{"compound": "Y2ScInN4", "space_group": "R-3m, no. 166", "method": "PBEsol", "minimum optical phonon frequency ω_min at the Γ point (imaginary modes negative) [cm-1]": 93.37, "κ_l,avg (300 K) [W m-1 K-1]": 8.315, "κ_L (⊥ c, 300 K) [W m-1 K-1]": 9.593, "c-axis phonon thermal conductivity κ_ph at T = 300 K [W m-1 K-1]": 5.760, "average lattice thermal conductivity of the isotopically pure crystal at 300 K [W m-1 K-1]": 8.319}
{"compound": "CsK2Bi", "space_group": "Fm-3m, no. 225", "method": "PBEsol", "minimum optical phonon frequency ω_min at the Γ point (imaginary modes negative) [cm-1]": 41.08}
{"compound": "TiAgGa2", "space_group": "I-4m2, no. 119", "method": "r2SCAN", "remark": "without LO-TO splitting", "highest Γ-point phonon frequency [cm-1]": 243}
{"compound": "Heusler ZrAu2In", "space_group": "Fm-3m, no. 225", "method": "PBEsol", "volume per atom [A^3/atom]": 18.9, "experiment": "volume 19.05 Å³/atom (diffraction)"}
{"compound": "zircon-type lutetium(III) phosphate", "method": "PET-OMAD-S (machine-learned potential)", "arithmetic mean of the Voigt and Reuss shear moduli [GPa]": 68.72, "Hill-averaged Young's modulus [GPa]": 172.2, "elastic stiffness coefficient c11 [GPa]": 211.2, "elastic stiffness coefficient c12 [GPa]": 54.29, "elastic stiffness coefficient c13 [GPa]": 60.32, "elastic stiffness coefficient c33 [GPa]": 284.0, "experiment": "shear modulus 73.3 GPa (Hill average of elastic constants measured by Brillouin scattering), Young's modulus 192.1 GPa (Hill average of elastic constants measured by Brillouin scattering), C11 320 GPa (Brillouin scattering), C12 36 GPa (Brillouin scattering), C13 115 GPa (Brillouin scattering), C33 382 GPa (Brillouin scattering)"}
{"compound": "beta-carborundum", "system": "biaxially strained by +1.5% in the (110) plane", "method": "PBEsol", "hole effective mass (harmonic mean over directions) [m₀]": 0.493, "arithmetic mean of the Voigt and Reuss shear moduli [GPa]": 181.9, "Hill-averaged Young's modulus [GPa]": 419.0, "strain energy [meV per atom]": 7.712, "mean biaxial stress (tension positive) [GPa]": 8.041, "experiment": "unstrained SiC (3C, F-43m): hole mass 0.45 m_e, Young's modulus 410 GPa (polycrystal); unstrained SiC (β, F-43m): shear modulus 191 GPa"}
{"compound": "cubic BaSnO3", "space_group": "Pm-3m", "system": "at 20 GPa", "method": "r2SCAN+D3(BJ)", "volume per atom [A^3/atom]": 12.7, "experiment": "BaSnO3 (Pm-3m) at ambient pressure: volume 13.87 Å³/atom (diffraction)"}
{"compound": "FeSi-type PtAl", "method": "r2SCAN", "volume per atom [A^3/atom]": 14.5}
{"compound": "rocksalt lanthanum monobismuthide", "method": "PBEsol", "ν (Hill average)": 0.273, "longitudinal acoustic velocity (polycrystalline average) [km/s]": 3.320, "isotropic aggregate V_S [km/s]": 1.855, "elastic-constant Debye temperature T_D [K]": 187.6, "experiment": "Debye temperature 179 K (NaCl type, calorimetric, extrapolated to 0 K)"}
{"compound": "rhombohedral trinickel disulphide", "method": "PBEsol", "density of states N(E) averaged over approximately E_F ± 0.2 eV [states/eV per atom]": 0.381}
{"compound": "zincblende SiGe", "method": "PBEsol", "isotropic aggregate V_S [km/s]": 3.815, "elastic-constant Debye temperature T_D [K]": 453.7}
{"compound": "TiSiC2", "space_group": "P-4m2, no. 115", "system": "biaxially strained by -0.8% in the (110) plane", "method": "PBEsol on HSE06 bands with spin–orbit coupling", "hole mobility at 300 K averaged over directions in the strained plane [cm²/Vs]": 184.9}
{"compound": "AgMo3", "space_group": "Pm-3m, no. 221", "method": "PBEsol", "remark": "without LO-TO splitting", "highest Γ-point phonon frequency [cm-1]": 236}
{"compound": "CaAl2Si2-type BaMg2As2", "space_group": "P-3m1, no. 164", "method": "r2SCAN+D3(BJ)", "volume per atom [A^3/atom]": 26.5}
{"compound": "SrPd2P2", "space_group": "Fmmm, no. 69", "method": "PET-OMAD-S (machine-learned potential)", "bulk modulus K [GPa]": 113}
{"compound": "sphalerite zinc monoselenide", "method": "PBEsol", "remark": "without LO-TO splitting", "highest Γ-point phonon frequency [cm-1]": 210, "experiment": "highest zone-centre phonon 207 cm⁻¹ (zincblende, Raman scattering)"}
{"compound": "yuanjiangite (AuSn)", "method": "r2SCAN", "phonon-limited basal-plane resistivity at 300 K [μΩ cm]": 10.88, "phonon-limited electrical resistivity ρ_c at 300 K [μΩ cm]": 15.14, "electron-phonon coupling parameter": 0.547, "average distance an electron travels between collisions at 300 K [nm]": 9.683, "experiment": "resistivity 10 μΩ cm (nickel arsenide structure, 298 K, approximate)"}
{"compound": "TiRh3", "space_group": "Pm-3m, no. 221", "system": "with the lattice vectors of HfRh3", "method": "PBEsol", "⟨d_NN⟩ [Å]": 2.750, "⟨d_NN⟩ (Ti site, 12-fold coordination) [Å]": 2.750}
{"compound": "CsS2", "space_group": "I4/mmm, no. 139", "method": "r2SCAN", "ΔE_f [eV per atom]": -0.70}
{"compound": "Hf3TiN4", "space_group": "P4/mmm", "system": "on the lattice of Hf3ZrN4", "method": "LDA", "density of states N(E) averaged over approximately E_F ± 0.2 eV [states/eV per atom]": 0.358}
{"compound": "InBP2", "space_group": "R3m, no. 160", "method": "PET-OMAD-S (machine-learned potential)", "ΔE_f [eV per atom]": 0.12}
{"compound": "CdCl2-type cadmium dibromide", "system": "biaxially strained by -1.2% in the (0001) plane", "method": "rev-vdW-DF2", "lattice constant a [Å]": 3.960, "lattice parameter c [Å]": 19.04, "ρ [g/cc]": 5.245, "⟨d_NN⟩ [Å]": 2.793, "distance from cadmium to the closest atom in its first coordination shell [Å]": 2.793, "longest Cd bond length in the first coordination shell [Å]": 2.793, "experiment": "unstrained CdBr2 (C19, R-3m): density 5.192 g/cm³; unstrained CdBr2 (R-3m): a = 3.95 Å"}
{"compound": "CdCSe3", "space_group": "R-3c", "method": "SevenNet-l3i5 (machine-learned potential)", "remark": "doubtful: it relaxed to a cell whose proportions differ from the given one's by over 8%", "elastic stiffness coefficient c44 [GPa]": 3.81, "ν (Hill average)": 0.429, "longitudinal acoustic velocity (polycrystalline average) [km/s]": 2.853, "isotropic aggregate V_S [km/s]": 1.003, "elastic-constant Debye temperature T_D [K]": 116.4}
{"compound": "B2 ZrRu", "space_group": "Pm-3m", "system": "-1.5% biaxial strain in the (001) plane", "method": "PBEsol", "density of states N(E) averaged over approximately E_F ± 0.2 eV [states/eV per atom]": 0.308, "free-carrier plasma energy averaged over all directions [eV]": 5.109, "bare in-plane plasma frequency ω_p,ab [eV]": 5.191, "c-axis Drude plasma frequency [eV]": 4.939, "ρ_0λ averaged over transport directions [10⁻¹⁶ Ω m²]": 15.32, "product of resistivity and electron mean free path in the ab plane [10⁻¹⁶ Ω m²]": 14.86}